Q: What does r²SCAN give for Cu1 Ni1 O3 (space group R-3)?
A: The energy of formation is -0.84 eV per atom.

Q: What does r²SCAN give for Ca1 O2 Sr1 (space group P-3m1) (no spin)?
A: The density is 4.30 g/cm³ and the cohesive energy is 5.46 eV/atom.

Q: What does r2SCANh give for Cs9 In5 O26 Si7 (space group P1)?
A: The net moment is 0.00 μB per atom.

Q: What does PBEsol give for Fe3 Mo4 Ti1 (space group R-3m)?
A: The density is 9.16 g/cm³ and the states at Fermi level is 0.91 per eV per atom.

Task: estimate the r²SCAN result for the Cu1 Ru1 Zn2(100) surface (space group I4/mmm).
Answer: surface energy 1.75 J/m²

Q: What does r²SCAN give for BaSrGe (space group Pnma)?
A: The energy of formation is -0.67 eV per atom.

Task: estimate the r²SCAN result for Co3Pt2Cu3 (space group P4mm).
Answer: shear modulus 72 GPa and Young's modulus 191 GPa

Q: What does HSE06 give for Li6 Mn1 Mo4 Ni2 O16 Sc2 V1 (space group P222)?
A: The volume is 9.7 Å³ per atom.

Experimentally, Ni2SiO4 (Pnma) has an ordered moment of 2.03 μB (for Ni, 2 K, neutron powder diffraction).
Q: What does r2SCAN+U give for Ni2SiO4 spinel?
A: The largest atomic moment is 1.70 μB, the magnetisation is 0.00 T and the lead of parallel spins over the best other order is -2 meV per magnetic atom.

Task: estimate the r²SCAN result for the Al1 Li3 Pt6(151) surface (space group Cmmm).
Answer: surface energy 1.39 J/m²

Task: estimate the r²SCAN result for Mn3TiN3 (space group P4/mmm).
Answer: volume 10.2 Å³ per atom

Q: What does r2SCAN+U give for Fe12 Na1 O20 Rb3 (space group F23)?
A: The net moment is 0.00 μB per atom.

When O5 P2 (amorphous) is measured, the bulk modulus is 25.3 GPa.
Task: estimate the r2SCAN+rVV10 result for O5 P2 (space group Fdd2).
Answer: bulk modulus 50 GPa

Task: estimate the r²SCAN result for the As1 Be6 P3(11-22) surface (space group P-3m1).
Answer: surface energy 0.52 J/m²

In experiments on N2 O1 Si2 (Cmc21), the density is 2.81 g/cm³ (orthorhombic, theoretical (full) density).
Q: What does r2SCANh give for N2 O1 Si2 (space group Cmc21)?
A: The calculated least direct gap is 6.44 eV, the density is 2.82 g/cm³ and the energy above competing phases is -26 meV/atom.

Q: What does r²SCAN give for Ga2 Sn2 Ti1 (space group Immm)?
A: The density is 6.64 g/cm³, the energy above competing phases is 83 meV/atom, the cohesive energy is 3.58 eV/atom and the states at Fermi level is 0.37 per eV per atom.

Task: estimate the r²SCAN result for Fe5 N1 (space group C2/m).
Answer: energy of formation -0.02 eV per atom

Task: estimate the r²SCAN result for Au1 Ni2 (space group P6/mmm).
Answer: energy of formation 0.19 eV per atom

Task: estimate the r2SCAN+U result for Cu3 Fe8 O16 Zn1 (space group P-4m2).
Answer: volume 10.7 Å³ per atom

Task: estimate the r2SCAN+rVV10 result for As1 Cu3 P1 (space group P42/nmc).
Answer: net moment 0.00 μB per atom

Q: What does r²SCAN give for the Al1 Co3 Ni1 Si3(001) surface (space group P1) (no spin)?
A: The surface energy is 2.06 J/m².

Q: What does r²SCAN give for the As1 S1 Sc1(100) surface (space group Pnma)?
A: The surface energy is 0.60 J/m².

Task: estimate the r2SCAN+U result for Mg1 O3 V2 (space group Immm).
Answer: gain of a spin spiral over the lowest collinear order 5.9 meV per magnetic atom, period of the spin spiral 11 Å, angle from collinear of the spiral's nearest spins that turn 82 ° and twist of the spin spiral 322 ° per nm

Q: What does r²SCAN give for C1 Mn2 Tc3 (space group P4132)?
A: The bulk modulus is 231 GPa.

Q: What does r²SCAN give for the (20-21) surface of Co3Ni4Pt (space group P-6m2)?
A: The surface energy is 2.23 J/m².

Task: estimate the r2SCAN+rVV10 result for Hf1 S6 Se6 Th2 Zr3 (space group P1).
Answer: exfoliation energy 17.4 meV/Å²

Q: What does r²SCAN give for B2 Be1 N2 (space group Pnnm)?
A: The shear modulus is 169 GPa and the Young's modulus is 425 GPa.

Q: What does r²SCAN give for Ga2 Ge3 In1 (space group Cm)?
A: The density is 5.87 g/cm³, the energy above competing phases is 47 meV/atom, the cohesive energy is 3.24 eV/atom and the states at Fermi level is 0.21 per eV per atom.

Q: What does r²SCAN give for Ca3 Cu4 Ti3 (space group Pmmn)?
A: The energy of formation is 0.00 eV per atom.

Task: estimate the r²SCAN result for La3Au5Si2 (space group P21/m).
Answer: volume 23.2 Å³ per atom

Task: estimate the r²SCAN result for Co3 Pd2 V1 (space group P-62m).
Answer: bulk modulus 183 GPa

Task: estimate the r²SCAN result for Ni1 Ru1 W1 (space group Ama2).
Answer: net moment 0.00 μB per atom